DFT results

We ran PBE0@PBE on a sheet of 2H-MoTe2 [P63/mmc] (1 layer) and found that its EA is 3.02 eV. As measured, MoTe2 (P63/mmc) has an electron affinity of 4.14 eV (film, 5.6 nm, UPS valence edge combined with the Tauc gap). We ran WC on H_i⁰ in rocksalt yttrium monoarsenide [Fm-3m, #225] (supercell of 32 atoms, under yttrium-rich conditions) (remark: doubtful: it includes the strain energy of another functional's geometry) and found that its formation energy is 0.66 eV. When a (100) film of CaSi (about 11 Å thick, with Ba for the outermost Ca) is calculated with PBEsol, the average distance from each atom to its closest neighbor is 2.734 Å, the geometric thickness (center to center of the outermost atoms) is 9.652 Å and the nearest-neighbour distance from a substitution site to the rest of the slab is 3.128 Å. We ran PBEsol on Ir3Ru7 [P3m1, #156] and found that its unit-cell parameter a is 2.701 Å and its lattice constant c is 21.44 Å. We ran PBEsol on AlZr2N [P63/mmc, #194] and found that its near-Fermi-level density of states (DOS, window half-width ≈ 0.2 eV) is 0.374 states/eV per atom. When a free-standing 2D crystal of PbSn3Se4 is calculated with PBEsol (remark: doubtful), the valence band maximum below the vacuum level is 4.34 eV. When ordered Mg0.25Cd0.75O [Amm2, #38] is calculated with SevenNet-l3i5 (machine-learned potential), the volume is 15.8 Å³ per atom. We ran rev-vdW-DF2 on Sb3GaSe4Te2 [Cm, #8] and found that its near-Fermi-level density of states (DOS, window half-width ≈ 0.2 eV) is 0.076 states/eV per atom. When the (010) surface plane of Ga3As2Sb [Imm2, #44] (t_film = 6.3 Å) is calculated with AM05 (remark: doubtful: it includes the strain energy of another functional's geometry), the surface energy per unit area is 0.63 J/m2. When the (001) surface plane of FeB-type manganese monoboride (t_film = 8.2 Å) is calculated with r²SCAN, the near-Fermi-level density of states (DOS, window half-width ≈ 0.2 eV) is 0.473 states/eV per atom, the electron spin polarization in an energy window around E_F is -18.42 % and the maximum local spin moment is 3.291 μ_B. When S_Se (site 1 of 2) in Cd3Se2Te [P3m1, #156] (1 of 18 replaced) is calculated with r²SCAN+D4 (remark: doubtful: it includes the strain energy of another functional's geometry), the substitution energy is -0.12 eV. We ran LDA on the (110) surface plane of NiCoFe2 [Pmmm, #47] (t_film = 8.1 Å) (remark: doubtful: it includes the strain energy of another functional's geometry) and found that its surface energy per unit area is 3.07 J/m2.